Task: estimate the DFT-HSE06 result for YGa (Cmcm) (uniaxial [100] strain of +2%).
Answer: cell volume per atom 24.3 A^3/atom
When unstrained YGa (Cmcm) is measured, the volume is 23.79 Å³/atom (diffraction).